We ran HSE06 hybrid DFT on a two-dimensional crystal of WS₂ (two layers, turned 180°, S over W) and found that its valence band maximum below the vacuum level is 5.7 eV. We ran GFN1-xTB (tight binding) on ordered AlP₀.₂₅As₀.₅Sb₀.₂₅ [Amm2] and found that its volume per atom is 22 Å^3/atom. When NaAgSe [P4/nmm] (1 + 1 superlattice) is calculated with r2SCAN meta-GGA, the volume per atom is 23 Å^3/atom. We ran SevenNet-0 (machine-learned potential) on Li₂TeO₃ [Cc] and found that its formation enthalpy is -1.6 eV/atom. When CuAu-ordered GaP₀.₅As₀.₅ [P-4m2] is calculated with PBEsol+D3(BJ) (remark: doubtful), the CBM effective mass is 0.09 m_0. We ran DFT (PBEsol) on ordered Ta₀.₅Nb₀.₅W₂ [Cmme] (2 + 2 superlattice) and found that its volume per atom is 16 Å^3/atom. We ran PET-OMat-S (machine-learned potential) on SrEuTl₄ [P-6m2] (1 + 1 superlattice) and found that its formation enthalpy is -0.3 eV/atom. When In₃AlPNSb₂ [Pmm2] (2 + 2 superlattice) is calculated with DFT (PBEsol), the formation enthalpy is 0.0 eV/atom. When FeCoPtNi [Pmmm] is calculated with EAM (force field), the volume per atom is 12 Å^3/atom. When ordered Hf₀.₅Zr₀.₅Ta₀.₅Nb₀.₅S₄ [Pm] (2 + 2 superlattice) is calculated with PBE+D3(BJ), the volume per atom is 20 Å^3/atom. When a two-dimensional crystal of CrSe₂ is calculated with HSE06 hybrid DFT, the net spin moment is 0.8 μB per atom. When a sheet of ZrS2 (two layers, turned 180°, S over S) is calculated with DFT (PBE), the computed VBM–CBM gap is 0.9 eV. When Co₂NiPtGe₂Si₂ [P4mm] (2 + 2 superlattice) is calculated with optB88-vdW, the largest local spin magnetic moment μ_spin is 0.276 Bohr magnetons. When ordered Sc₀.₅Al₀.₂₅Ga₀.₂₅N [Cm] (1 + 1 superlattice) is calculated with DFT (PBEsol), the volume per atom is 10 Å^3/atom. When ordered Cd₀.₂₅Mg₀.₇₅S [Cm] is calculated with TPSS, the CBM effective mass is 0.24 m_0. We ran MACE-MPA-0+D3(BJ) (machine-learned potential) on HfSiC2 [P63mc] and found that its K_0 is 168 GPa. We ran DFT (PBEsol) on ScBN2 [P3m1] (remark: doubtful) and found that its CBM effective mass is 0.95 m_0. When EuSrAg₂As₂ [P-3m1] is calculated with PET-OMat-S (machine-learned potential), the formation enthalpy is -0.8 eV/atom. We ran DFT (PBE) on H2Cd2O2BrCl [P3m1] (1 + 1 superlattice) (remark: doubtful: it includes the strain energy of another functional's geometry) and found that its formation enthalpy is -1.0 eV/atom. We ran DFT (PBE) on TaVC2 [P-6m2] and found that its calculated density is 10.07 g cm⁻³, its average nearest-neighbor distance is 2.176 Å, its a-axis lattice constant is 2.966 Å, its lattice parameter c is 5.538 Å and its average distance between V and its 6 nearest neighbours is 2.149 Å. In experiments on Nb3Al (Pm-3n), the formation enthalpy is -77 kJ/mol, or -0.2 eV/atom (powder, 298 K, Knudsen effusion vapour pressure). When Cr3Si-type Nb₃Al is calculated with DFT (PBEsol), the formation enthalpy is -0.2 eV/atom. When In2IBr [Amm2] (3 + 3 superlattice) is calculated with DFT (PBE), the directional harmonic mean hole mass ⟨1/m_h*⟩⁻¹ is 0.232 m_0. When ordered In₀.₂₅Ga₀.₂₅Al₀.₅As₀.₂₅P₀.₅Sb₀.₂₅ [Pm] (3 + 3 superlattice) is calculated with DFT-LDA (remark: doubtful: it includes the strain energy of another functional's geometry), the formation enthalpy is -0.3 eV/atom. When a two-dimensional crystal of BiSbTe₃ is calculated with PET-OMAD-S+D3(BJ) (machine-learned potential), the formation enthalpy is 0.0 eV/atom. When MnP-type PdSi [Pnma] is calculated with r2SCAN meta-GGA, the electronic density of states near the Fermi level (within about 0.4 eV) is 0.240 states/eV per atom. We ran rev-vdW-DF2 on a two-dimensional crystal of GaSb and found that its formation enthalpy is 0.2 eV/atom. When TiCl₄ [P2/c] is calculated with PBE+D3(BJ), the average distance between Ti and its 6 nearest neighbours is 2.373 Å. We ran GFN1-xTB (tight binding) on NbMoSe₂S₂ [P3m1] (4 + 4 superlattice) and found that its computed VBM–CBM gap is 0.0 eV. We ran DFT (PBEsol) on Ta₂SnPbS₄ [P-3m1] (1 + 1 superlattice) and found that its calculated density is 8.148 g cm⁻³, its average nearest-neighbor distance is 2.556 Å, its a-axis lattice constant is 3.305 Å, its lattice parameter c is 17.58 Å, its average distance between Sn and its 2 nearest neighbours is 2.790 Å and its average distance between Pb and its 2 nearest neighbours is 2.896 Å. We ran r2SCAN meta-GGA on Ag₂In₅Sn [P4mm] and found that its electronic density of states near the Fermi level (within about 0.4 eV) is 0.373 states/eV per atom. We ran DFT-LDA on a two-dimensional crystal of ordered PtS₀.₅Te₀.₅ and found that its electronic density of states near the Fermi level (within about 0.2 eV) is 0.579 states/eV per atom. We ran r2SCAN meta-GGA on Cu₂RhNiAl₄ [Pmm2] and found that its electronic density of states near the Fermi level (within about 0.4 eV) is 0.302 states/eV per atom.